DFT results

With r2SCAN, we obtain for PdAuAgIn [I-4m2, No. 119] a density of electronic states g(E) within roughly 0.4 eV on either side of the Fermi level of 0.339 states/eV per atom. Calculations on the SrMgTiPt2(100) surface [I-4m2, No. 119] (film 4.3 angstroms in thickness) with PBEsol yield a density of electronic states g(E) within roughly 0.2 eV on either side of the Fermi level of 1.090 states/eV per atom. With r²SCAN+SOC, we obtain for the CaIrGaAl(11-20) surface [R3m, No. 160] (film 8.5 angstroms in thickness) a theoretical energy gap of 0.0 eV. Calculations on the (010) surface of HfTa2MoC4 [C2/m] (4.7 Å film) with r²SCAN+SOC yield a density of electronic states g(E) within roughly 0.2 eV on either side of the Fermi level of 0.538 states/eV per atom. Calculations on the BaIn2Te4(100) surface [P4/nbm, No. 125] (film 12.7 angstroms in thickness) with r²SCAN+D3(BJ)-ATM yield an ionization potential (IP) of 5.7 eV. Calculations on Ti substituting for Zr (16-fold site) in ZrCuAl2 [C2/m] (1 in 9) with HSE06 yield a substitutional energy of 0.7 eV. Calculations on the Ba2Ca7(0001) surface [P-31m, No. 162] (film 9.7 angstroms in thickness) with PBEsol yield a work function φ of 2.8 eV. With r2SCAN, we obtain for a neutral As-on-Ga antisite (site 3 of 5) in Ga5AlP5As [P3m1, No. 156] (pure-element reservoirs, 48-atom supercell) a formation energy of 2.6 eV. Calculations on the SrPt2SnAs(010) surface [P21/m, No. 11] (film 6.7 angstroms in thickness) with HSE06 yield a density of electronic states g(E) within roughly 0.2 eV on either side of the Fermi level of 0.389 states/eV per atom. With SevenNet-0 (machine-learned potential), we obtain for LuScInF7 [Immm, No. 71] a volume per atom of 16 Å^3/atom. Calculations on NiBiO4 [I41md, No. 109] with PBEsol yield a volume per atom of 12 Å^3/atom. With HISS, we obtain for the (100) surface of In3Ga2As2Sb3 [I-4m2] (6.6 Å film) a theoretical minimum direct band gap of 0.715 eV. With HSE06@PBE, we obtain for the TaNbO5(010) surface [P21/m, No. 11] (film 7.7 angstroms in thickness) a theoretical minimum direct band gap of 4.962 eV. Calculations on TaPd6Cu5 [Cmmm, No. 65] with PET-OMAD-S (machine-learned potential) yield a lowest q = 0 optical phonon frequency ν_opt (minus sign if imaginary) of 98.15 1/cm. With LDA, we obtain for a neutral P vacancy (site 2 of 2) in KNaMg2P2 [P4mm] (24-atom cell, from the pure elements) (remark: doubtful) a formation energy of 3.6 eV. With HSE06, we obtain for a neutral O vacancy (4-fold site) in Zr3PbO8 [I-42m] (24-atom cell, from the pure elements) a formation energy of 1.6 eV. With r2SCAN, we obtain for Zr incorporated on the La sublattice (site 3 of 3) in BaLa5Sb6 [C2/m, No. 12] (1 in every 15 substituted) a unit cell dimension a of 8.082 angstrom, a b-axis lattice constant of 14.01 angstrom, a cell length c of 8.075 angstrom, an average distance from the dopant site to its 6 nearest neighbors of 3.060 angstrom and a volume change per atom of -1.838 %. With PBEsol, we obtain for Cd2HgS3 [Cmc21, No. 36] a volume per atom of 25 Å^3/atom. Calculations on Mg incorporated on the vanadium sublattice in corundum-type V2O3 (doped with 6.25% magnesium) with HSEsol yield a density of electronic states g(E) within roughly 0.4 eV on either side of the Fermi level of 0.138 states/eV per atom, a spin polarization near the Fermi level of 100 %, a total spin magnetic moment of the cell of 29 μ_B and a maximum spin magnetic moment on a single atom of 1.638 μ_B. Calculations on a 2D form of Ta2Se [P4/nmm, No. 129] (1-layer) with HSE06+D3(BJ) yield a theoretical energy gap of 0.0 eV. When bulk Ta2Se (P4/nmm) is measured, the band gap is 0 eV (a metal, no gap). Calculations on C incorporated on the N sublattice (site 1 of 2) in Ga5AlN2P4 [Cm, No. 8] (1 in every 6 substituted) with PBEsol yield a theoretical E_LUMO − E_HOMO of 0.000 eV. With PBEsol, we obtain for Yb4Rh7Ge6 [Im-3m, No. 229] a spin polarization near the Fermi level of -22.91 % and a maximum spin magnetic moment on a single atom of 0.227 μ_B. With MEAM (force field), we obtain for NiCu5 [P-3m1] a volume per atom of 12 Å^3/atom. Calculations on the CuZn2Al(100) surface [I4/mmm, No. 139] (film 3.8 angstroms in thickness) with r²SCAN+D4 yield a work function φ of 4.2 eV. With PBEsol, we obtain for FrZnI3 [Cmc21, No. 36] a lowest q = 0 optical phonon frequency ν_opt (minus sign if imaginary) of 18.92 1/cm, a direction-averaged optical dielectric constant of 3.953 and a long-wavelength refractive index n_∞ averaged over polarisation directions of 1.988. Calculations on TiRuRhAl [F-43m] with r2SCAN yield a density of electronic states g(E) within roughly 0.4 eV on either side of the Fermi level of 0.120 states/eV per atom. With r²SCAN+rVV10, we obtain for the (001) surface of LiMnF4 [P21/c] (13.1 Å film) an ionization potential (IP) of 7.1 eV. Calculations on the LaSnSe(100) surface [P4/nmm, No. 129] (film 16.7 angstroms in thickness) with r²SCAN+SOC (remark: doubtful) yield a density of electronic states g(E) within roughly 0.2 eV on either side of the Fermi level of 0.419 states/eV per atom. With B3LYP, we obtain for CaOF [C2/m] a theoretical widest DOS gap near the Fermi level E_F of 6.105 eV and a theoretical E_LUMO − E_HOMO of 6.105 eV. Calculations on Na incorporated on the Mo sublattice in delta1-MoN (1 in every 27 substituted) with r²SCAN+D3(BJ)-ATM (remark: doubtful) yield a substitutional energy of -0.9 eV. With PBEsol, we obtain for Ge2Si7C [R3m, No. 160] (remark: without LO-TO splitting) a highest phonon wavenumber at q = 0 (without LO–TO splitting) of 733 1/cm. With vdW-DF2, we obtain for Y2TeS [P63/mmc] a density of electronic states g(E) within roughly 0.2 eV on either side of the Fermi level of 0.307 states/eV per atom.